First-principles data

Sn4Pt2Ir [R-3m]
functional: DFT (r2SCAN)
cell volume per atom: 21 Å^3/atom

GaIn2La2 [C2/m]
functional: DFT (r2SCAN)
cell volume per atom: 29 Å^3/atom

Pt2Pd3Ba [P6/mmm]
functional: DFT (r2SCAN)
cell volume per atom: 20 Å^3/atom

NbIrMgO6 [P42nm]
functional: DFT (r2SCAN)
cell volume per atom: 11 Å^3/atom

Rh5RuCr6 [Immm]
functional: DFT (r2SCAN)
cell volume per atom: 14 Å^3/atom

VMgLa2N [P4/mmm]
functional: DFT (r2SCAN)
cell volume per atom: 23 Å^3/atom

Ti2Ga3 [P4/m]
functional: DFT (r2SCAN)
cell volume per atom: 15 Å^3/atom
experiment: volume = 15.84 Å³/atom (diffraction)

Sn2MnSbS5 [Cmc21]
functional: r²SCAN+rVV10
cell volume per atom: 24 Å^3/atom

Cu4Ca3Si4 [Immm]
functional: DFT (r2SCAN)
cell volume per atom: 17 Å^3/atom

Mg2NaKP2 [P4mm]
functional: DFT (r2SCAN)
cell volume per atom: 23 Å^3/atom

Co2Mg3Nd4 [P2/m]
functional: DFT (r2SCAN)
cell volume per atom: 26 Å^3/atom

Ir5Ru2Cr [Fmm2]
functional: DFT (r2SCAN)
cell volume per atom: 14 Å^3/atom

LaCo8Si5 [I4/mcm]
functional: DFT (r2SCAN)
cell volume per atom: 12 Å^3/atom

IrRh2Fe [I-4m2]
functional: DFT (r2SCAN)
cell volume per atom: 14 Å^3/atom

PuFeK2O6 [Fm-3m]
functional: r²SCAN+U
cell volume per atom: 13 Å^3/atom

NaAg2SbBr8 [P2/m]
functional: r²SCAN+rVV10
cell volume per atom: 29 Å^3/atom

Ga2Y4Te [I-42d]
functional: DFT (r2SCAN)
cell volume per atom: 26 Å^3/atom

PaSr2LiS5 [Cmc21]
functional: r²SCAN+rVV10
cell volume per atom: 24 Å^3/atom

ZnCdCsCl5 [C2/c]
functional: r²SCAN+rVV10
cell volume per atom: 29 Å^3/atom

CrWV2 [F-43m]
functional: DFT (r2SCAN)
cell volume per atom: 13 Å^3/atom

Ir8Rh2Ni [C2/m]
functional: DFT (r2SCAN)
cell volume per atom: 14 Å^3/atom

TlRbSiSe2S [C2/m]
functional: r²SCAN+rVV10
cell volume per atom: 30 Å^3/atom

ZnPd2La7 [P4/mbm]
functional: DFT (r2SCAN)
cell volume per atom: 31 Å^3/atom

Pt2CrSi3 [Pmc21]
functional: DFT (r2SCAN)
cell volume per atom: 14 Å^3/atom

NpLiNa2I6 [R3]
functional: r²SCAN+U
cell volume per atom: 39 Å^3/atom

Pt6Co5Cr [Immm]
functional: DFT (r2SCAN)
cell volume per atom: 14 Å^3/atom

PuScBa2O6 [P-1]
functional: DFT (r2SCAN)
cell volume per atom: 15 Å^3/atom

InY2N [P63/mmc]
functional: DFT (r2SCAN)
cell volume per atom: 21 Å^3/atom

C14H32CaN10O16 [P-1]
functional: r²SCAN+rVV10
cell volume per atom: 9 Å^3/atom

IrCaSr2O6 [Fm-3m]
functional: DFT (r2SCAN)
cell volume per atom: 14 Å^3/atom

BiMnSe2Br [C2/m]
functional: r²SCAN+rVV10
cell volume per atom: 26 Å^3/atom

VAlNaF6 [P-31c]
functional: r²SCAN+U
cell volume per atom: 12 Å^3/atom